Computed values

* GeBi3SbTe7 in No. 156, +3% biaxial strain in the (0001) plane, other dimensions held: rev-vdW-DF2 ΔE vs. the undeformed cell 14.80 meV per atom, mean biaxial stress (tension positive) 2.401 GPa
* HfTiO4 in No. 7: DFT (LDA) theoretical bandgap 2.4 eV [expt.: HfTiO4 (orthorhombic, Pbcn): optical gap 3.42 eV (film, as deposited, indirect allowed transition, XPS Hf:Ti 0.48:0.52, optical absorption)]
* Ge3Si in R3m, -2.25% biaxial strain in the (0001) plane: Tersoff (force field) (remark: without LO-TO splitting) highest optical phonon frequency at Γ 451 cm^-1
* Mg2CdPAs in No. 156, on the lattice of Mg2ZnPAs: DFT (PBE) lowest zone-centre optic mode frequency (negative when imaginary) 119.8 cm^-1
* NbTi3C4 in No. 47, +2.4% biaxial strain in the (001) plane, other dimensions held: DFT (PBE) (remark: doubtful: the k-mesh, or the interpolation on it, may be too coarse) electronic density of states near the Fermi level (within about 0.2 eV) 0.256 states/eV per atom
* ZrSi3O8 in No. 42: DFT (PBE) volume per atom 21 Å³ per atom
* Sn2Ge2SSe2Te in No. 6: rev-vdW-DF2 (remark: doubtful) electron effective mass m* 0.30 mₑ
* baddeleyite-type HfO2: HSE06@PBE theoretical minimum direct energy gap 5.910 eV [expt.: smallest direct gap 5.61 eV (monoclinic, powder, 300 K, diffuse reflectance)]
* AuPdSn2 in P-31m, at 6 GPa: PET-OMat-S (machine-learned potential) volume per atom 21 Å³ per atom
* Li5PH2 in No. 123: PBE+D3 electron effective mass m* 0.47 mₑ
* MgZn2O3 in No. 8, +0.8% uniaxial strain along [100]: DFT (PBE) theoretical bandgap 1.5 eV [expt.: MgZn2O3 (alloy, P63mc): band gap 3.99 eV (film, optical transmission)]
* CaCdGeP2 in No. 186, +2% uniaxial strain along [11-20], other dimensions held: DFT (PBE) (remark: doubtful: so small a gap may close between the k-points) theoretical bandgap 0.0 eV
* CdMn2ZnTe4 in No. 8, +1% biaxial strain in the (001) plane: DFT (PBEsol) highest spin magnetic moment among all atomic sites 4.270 Bohr magnetons, ΔE vs. the undeformed cell 0.836 meV per atom, mean biaxial stress (tension positive) 0.519 GPa
* CuScSn2O6 in No. 25: DFT (LDA) theoretical bandgap 0.0 eV
* TbIrCoSi2 in P4/nmm: DFT (PBE) formation energy from the elements -0.9 eV/atom
* β-SiC, +1% biaxial strain in the (001) plane: DFT (PBEsol) electron effective mass m* 0.29 mₑ [expt.: unstrained SiC (3C, F-43m): electron mass 0.32 m_e (conductivity)]